DFT results

BrGeI (R-3m) | a calculation of effective masses (r2SCAN on HSE06+D3's structure, without spin-orbit coupling) | smallest principal value of the conduction-band effective mass tensor: 0.27 m₀ | largest principal value of the conduction-band effective mass tensor: 5.44 m₀ | electron DOS mass: 0.58 m₀ | energy of the next band above the CBM at the same k-point, relative to the CBM: 0.23 eV | smallest splitting between the lowest and next conduction bands near the conduction band minimum: 0.10 eV | magnitude of the exchange splitting of the conduction band edge: 0.00 eV
BaTe3 (P-421m) | DFT (r2SCAN) | smallest principal value of the conduction-band effective mass tensor: 0.43 m₀ | largest principal value of the conduction-band effective mass tensor: 1.25 m₀ | energy of the next band above the CBM at the same k-point, relative to the CBM: 0.53 eV | smallest splitting between the lowest and next conduction bands near the conduction band minimum: 0.39 eV | magnitude of the exchange splitting of the conduction band edge: 0.00 eV | effective hole mass mh* along the direction of smallest mass: 1.13 m₀
chalcopyrite CuGaTe2 (I-42d) | DFT (r2SCAN) | smallest principal value of the conduction-band effective mass tensor: 0.09 m₀ | largest principal value of the conduction-band effective mass tensor: 0.09 m₀ | energy of the next band above the CBM at the same k-point, relative to the CBM: 0.81 eV | smallest splitting between the lowest and next conduction bands near the conduction band minimum: 0.70 eV | magnitude of the exchange splitting of the conduction band edge: 0.00 eV | effective hole mass mh* along the direction of smallest mass: 0.44 m₀; vs measured: CuGaTe2 (I-42d): hole mass = 0.65 m_e (powder, doped, 300 K, density-of-states mass from measured Seebeck and Hall data)
ClHg3I2Sb (Pm) | r2SCAN+rVV10 | smallest principal value of the conduction-band effective mass tensor: 0.06 m₀ | largest principal value of the conduction-band effective mass tensor: 0.63 m₀ | electron DOS mass: 0.23 m₀ | energy of the next band above the CBM at the same k-point, relative to the CBM: 0.66 eV | smallest splitting between the lowest and next conduction bands near the conduction band minimum: 0.59 eV | magnitude of the exchange splitting of the conduction band edge: 0.00 eV
Bi3W2SbO12 (P1) | DFT (r2SCAN) | smallest principal value of the conduction-band effective mass tensor: 0.73 m₀ | largest principal value of the conduction-band effective mass tensor: 17.41 m₀ | energy of the next band above the CBM at the same k-point, relative to the CBM: 0.93 eV | smallest splitting between the lowest and next conduction bands near the conduction band minimum: 0.83 eV | magnitude of the exchange splitting of the conduction band edge: 0.00 eV | effective hole mass mh* along the direction of smallest mass: 2.19 m₀